Calculated properties

Formula	Symmetry	System	expt.	Theory	Calculated VBM–CBM gap [eV]
C$_{8}$H$_{12}$	C2/c	at 4 gigapascals	-	DFT (LDA)	5.7
Ga$_{2}$Co$_{3}$Ni$_{3}$	Pmmm	+2.4% (001) biaxial strain	-	PBEsol+DMFT	0.0
L21 Co$_{2}$MnGe	-	+1.6% biaxial (001) strain at constant perpendicular cell length	unstrained Co2MnGe (L21 Heusler, Fm-3m): band gap 0 eV (metallic, no gap)	DFT-PBEsol	0.0
Ga$_{2}$In$_{2}$SbTe$_{3}$	Imm2	at the lattice parameters of Al$_{2}$In$_{2}$SbTe$_{3}$	-	DFT-HSE06	0.0
Sn$_{4}$Pt	Ccce	under uniaxial strain of +1% in the [100] direction, other dimensions fixed	unstrained Sn4Pt (orthorhombic Sn4Pt type, Ccce): band gap 0 eV (metallic, no gap)	HSE12	0.0
AlInCu$_{2}$O$_{4}$	P2/m	-	-	DFT-HSE06	2.1
Nb$_{2}$Ta$_{5}$	I4/mmm	-1.5% (001) biaxial strain	-	DFT-PBEsol	0.0
MnB$_{4}$	Pnnm	+2% (100) biaxial strain	-	MS0	0.0